DFT results

crystal; symmetry; method; computed band gap [eV]; measured
Mo7C2; P21/c, #14; r2SCAN; 0.00; -
Si3PCl; P21/m, #11; HSE06; 1.80; -
Sr2MgIn2N4; C2/c, #15; r2SCAN; 1.07; -
trilithium vanadate; Pmn21, #31; HSEsol; 5.92; optical gap = 3.87 eV (single crystal, UV-visible transmission edge)
LaGaAl; P-6m2, #187; r2SCAN; 0.00; -
Cd3In2S6; R3, #146; HSE06; 2.28; -
NaOH·H2O; C2/m, #12; HSE06; 5.92; -
MgVO2; P2/c, #13; r2SCAN; 2.02; -
Mn3Al2B3; Cmcm, #63; r2SCAN; 0.00; -
P2O5; Fdd2; GW (G₀W₀@r2SCAN); 9.82; P2O5 (amorphous): optical gap = 8.6 eV (UV absorption edge)
Rh2MnAl; P4/mmm, #123; r2SCAN; 0.00; -
KTlBiF6; Pc, #7; HSE06; 3.23; -